DFT results

Q: What does DFT-r2SCAN give for the (11-20) surface of Si4C3Sn (R3m) (6.6 Å film)?
A: The density of electronic states g(E) within roughly 0.2 eV on either side of the Fermi level is 0.129 states/eV per atom.

Task: estimate the DFT-PBEsol result for a Pu2Pt(001) slab (Pnma, #62) (18.4 Å thick layer).
Answer: density of electronic states g(E) within roughly 0.2 eV on either side of the Fermi level 4.108 states/eV per atom, near-EF spin polarization 87.88 % and max. atomic spin moment ms 5.192 μ_B

Q: What does DFT-PBEsol give for a Co2NiAl3(11-20) slab (P3m1, #156) (6.7 Å thick layer)?
A: The density of electronic states g(E) within roughly 0.2 eV on either side of the Fermi level is 0.855 states/eV per atom, the near-EF spin polarization is -35.67 % and the max. atomic spin moment ms is 1.593 μ_B.

Q: What does DFT-PBEsol give for a BaSrAu4(11-20) slab (P6/mmm, #191) (9.5 Å thick layer)?
A: The density of electronic states g(E) within roughly 0.2 eV on either side of the Fermi level is 0.389 states/eV per atom.

Q: What does r²SCAN+SOC give for a Sc2AgGa(110) slab (P4/mmm, #123) (4.7 Å thick layer)?
A: The density of electronic states g(E) within roughly 0.2 eV on either side of the Fermi level is 0.938 states/eV per atom.

Task: estimate the DFT-PBEsol result for a BaZnGa(11-20) slab (P6_3/mmc, #194) (10.9 Å thick layer).
Answer: density of electronic states g(E) within roughly 0.2 eV on either side of the Fermi level 0.937 states/eV per atom

Task: estimate the DFT (LDA) result for a B19 WIr(001) slab (Pmma, #51) (9.6 Å thick layer).
Answer: density of electronic states g(E) within roughly 0.2 eV on either side of the Fermi level 0.861 states/eV per atom

Task: estimate the DFT-r2SCAN result for an AgInBi(001) slab (Immm, #71) (5.9 Å thick layer).
Answer: density of electronic states g(E) within roughly 0.2 eV on either side of the Fermi level 0.717 states/eV per atom

Task: estimate the DFT (LDA) result for a ZrRhGe(010) slab (Pnma, #62) (4.0 Å thick layer) (remark: doubtful: the average over energy may be far from the value at the Fermi level itself, and can even change the other way).
Answer: density of electronic states g(E) within roughly 0.2 eV on either side of the Fermi level 0.834 states/eV per atom

Q: What does DFT-HSE06 give for a L21 MnCo2Al(110) slab (9.9 Å thick layer)?
A: The density of electronic states g(E) within roughly 0.2 eV on either side of the Fermi level is 0.225 states/eV per atom, the near-EF spin polarization is 28.21 % and the max. atomic spin moment ms is 3.888 μ_B.

Task: estimate the SOGGA result for a (11-20)-oriented surface of TaAs (tantalum monoarsenide) (P6_3/mmc, #194) (10.0 Å thick layer).
Answer: density of electronic states g(E) within roughly 0.2 eV on either side of the Fermi level 0.422 states/eV per atom

Q: What does DFT-HSE06 give for TiW3 (Immm, #71)?
A: The density of electronic states g(E) within roughly 0.2 eV on either side of the Fermi level is 0.611 states/eV per atom and the Fermi velocity averaged over the Fermi surface is 5.038 10⁵ m/s.

Q: What does DFT-PBEsol give for a SrCrNiP2(100) slab (I-4m2, #119) (15.2 Å thick layer) (remark: doubtful)?
A: The density of electronic states g(E) within roughly 0.2 eV on either side of the Fermi level is 0.562 states/eV per atom, the near-EF spin polarization is -5.12 % and the max. atomic spin moment ms is 2.520 μ_B.

Q: What does DFT-PBEsol give for the (110) surface of Pd3Te2 (Cmcm) (14.8 Å film)?
A: The density of electronic states g(E) within roughly 0.2 eV on either side of the Fermi level is 0.572 states/eV per atom.

Task: estimate the DFT-PBEsol result for ScZrN2 (R-3m, #166).
Answer: density of electronic states g(E) within roughly 0.2 eV on either side of the Fermi level 0.241 states/eV per atom, Fermi velocity averaged over the Fermi surface 8.163 10⁵ m/s, Voigt–Reuss–Hill shear modulus 174.7 GPa, isotropic Young's modulus in the Voigt–Reuss–Hill (VRH) scheme 421.7 GPa, elastic stiffness coefficient c11 471.2 GPa and elastic stiffness coefficient c12 117.5 GPa

Q: What does DFT-PBEsol give for an AuCu4(110) slab (I4/mmm, #139) (7.7 Å thick layer)?
A: The density of electronic states g(E) within roughly 0.2 eV on either side of the Fermi level is 0.312 states/eV per atom.

Q: What does DFT-PBEsol give for HoTiGe (P4/nmm, #129)?
A: The density of electronic states g(E) within roughly 0.2 eV on either side of the Fermi level is 2.125 states/eV per atom, the near-EF spin polarization is -49.86 % and the max. atomic spin moment ms is 3.684 μ_B.
As measured, it has an ordered moment of 10 μB (for Ho, at 2 K, by neutron diffraction, on a powder).

Task: estimate the optB86b-vdW result for a sheet of TaMoSe4 (Pm) (3 layers).
Answer: density of electronic states g(E) within roughly 0.2 eV on either side of the Fermi level 0.563 states/eV per atom

Q: What does WC give for a La3CoBi(100) slab (I4/mcm, #140) (7.4 Å thick layer) (remark: doubtful)?
A: The density of electronic states g(E) within roughly 0.2 eV on either side of the Fermi level is 0.780 states/eV per atom.

Q: What does DFT-HSE06 give for Sc2TeSe (R-3m)?
A: The density of electronic states g(E) within roughly 0.2 eV on either side of the Fermi level is 0.425 states/eV per atom and the Fermi velocity averaged over the Fermi surface is 3.962 10⁵ m/s.

Task: estimate the MS-B86bl result for Hf2Ge (I4/mcm).
Answer: density of electronic states g(E) within roughly 0.2 eV on either side of the Fermi level 0.401 states/eV per atom

Task: estimate the r²SCAN+rVV10 result for SrMg2Sn2 (P4/nmm, #129).
Answer: density of electronic states g(E) within roughly 0.2 eV on either side of the Fermi level 0.156 states/eV per atom

Q: What does DFT-r2SCAN give for a MoNiAu2(110) slab (P4mm, #99) (3.9 Å thick layer)?
A: The density of electronic states g(E) within roughly 0.2 eV on either side of the Fermi level is 0.697 states/eV per atom.

Task: estimate the DFT-HSE06 result for a SrPtAgGa2(100) slab (P4/nmm, #129) (4.4 Å thick layer).
Answer: density of electronic states g(E) within roughly 0.2 eV on either side of the Fermi level 0.445 states/eV per atom